Simulation summary

Compound	Space group	measured	Theory	Result
CsCNS	Pnma	a = 7.978, b = 6.332, c = 8.332 Å (diffraction, on the paper's own axes), density = 2.98 g/cm³ (orthorhombic)	DFT (r2SCAN)	lattice constant a 8.038 Å; lattice constant b 6.301 Å; lattice constant c 8.413 Å; density 2.977 g/cm³; mean distance to the nearest neighbour 1.793 Å; shortest distance between two atoms 1.185 Å
ZrSnS4	C2/m	-	PBE+D3(BJ)	lattice constant a 13.02 Å; lattice constant b 3.638 Å; lattice constant c 6.392 Å; density 4.201 g/cm³; mean distance to the nearest neighbour 2.556 Å; β of the conventional cell 118.0 °